First-principles data

Task: estimate the r²SCAN result for K₃Rb₃H₄Cl₂ (space group C2).
Answer: formation energy -0.91 eV per atom

Q: What does HSE give for CsNa₂TaSe₃O (space group Cm)?
A: The formation energy is -1.49 eV per atom.

Q: What does r²SCAN give for AgBGeO₄ (space group I4̄)?
A: The formation energy is -1.72 eV per atom.

Task: estimate the PET-OMAD-S (machine-learned potential) result for In₆P₄SbAs (space group C222).
Answer: formation energy -0.16 eV per atom

Task: estimate the HSE result for TiCuPtAl (space group F4̄3m).
Answer: formation energy -0.84 eV per atom

Task: estimate the r²SCAN-L result for W₂RuCo (space group P4/mmm).
Answer: formation energy 0.09 eV per atom

Q: What does r²SCAN give for Ni₇Pb (space group P6̄m2) (remark: doubtful: it includes the strain energy of another functional's geometry)?
A: The formation energy is 0.19 eV per atom.

Task: estimate the PET-OMat-S (machine-learned potential) result for MnZnSc₄Se₈ (space group F4̄3m).
Answer: formation energy -1.37 eV per atom

Task: estimate the MS-PBEl result for YZn₂Ga₂ (space group I4/mmm) (remark: doubtful: it includes the strain energy of another functional's geometry).
Answer: formation energy -0.48 eV per atom

Q: What does GGA-PBEsol give for Hf₃Co₄Ge₄ (space group Immm)?
A: The formation energy is -0.66 eV per atom.

Q: What does RPA@r²SCAN give for yttrium bismuthide (space group Pm3̄m)?
A: The formation energy is -0.78 eV per atom.
In the lab, YBi (NaCl type, Fm-3m) shows a formation enthalpy of -44 kcal/mol, or -0.954 eV/atom.

Task: estimate the GGA-PBEsol result for FePd2Al3 (space group P4/mmm).
Answer: formation energy -0.73 eV per atom

Task: estimate the rMS-RPBEl result for ScHf₃C₂Te₂ (space group P6̄m2) (remark: doubtful: it includes the strain energy of another functional's geometry).
Answer: formation energy -0.91 eV per atom

Task: estimate the r²SCAN result for Hf₄Si₂CP (space group P3̄m1).
Answer: formation energy -0.85 eV per atom

Q: What does r²SCAN give for Nb₃SnO₈ (space group P2)?
A: The formation energy is -2.57 eV per atom.

Q: What does PET-OMat-S (machine-learned potential) give for titanium digermanide (space group I4/mmm)?
A: The formation energy is -0.27 eV per atom.

Q: What does LDA give for Ta₃Zr₂CN₄ (space group P3m1)?
A: The formation energy is -1.36 eV per atom.

Task: estimate the GGA-PBEsol result for Cd2Zn3Te5 (space group I-4m2).
Answer: formation energy -0.38 eV per atom

Task: estimate the LDA result for C₂H₆O₆ (space group P2₁/c) (remark: doubtful: it includes the strain energy of another functional's geometry).
Answer: formation energy -1.33 eV per atom
When it is measured, the formation enthalpy is -1426 kJ/mol (298 K, combustion calorimetry).

Task: estimate the SevenNet-l3i5 (machine-learned potential) result for V₆N (space group P3̄1m).
Answer: formation energy -0.38 eV per atom

Task: estimate the HSE result for CaYLi₂Ga₂ (space group P3̄m1).
Answer: formation energy -0.37 eV per atom

Task: estimate the HSE result for Be2Mg5ZnS8 (space group C2).
Answer: formation energy -1.34 eV per atom

Task: estimate the GGA-PBEsol result for GaAsO₃ (space group R3m).
Answer: formation energy -1.54 eV per atom

Q: What does r²SCAN give for BaPbSn₂O₆ (space group P4/mmm)?
A: The formation energy is -2.04 eV per atom.